{"formula": "Pt3La4", "sg": "I-43d, cubic", "xc": "DFT (PBEsol)", "volume [Å3/atom]": 26}
{"formula": "VHgAgO4", "sg": "C2/c, monoclinic", "expt.": "VHgAgO4 (C2): volume = 14.04 Å³/atom (293 K, diffraction)", "xc": "DFT (r2SCAN)", "volume [Å3/atom]": 15}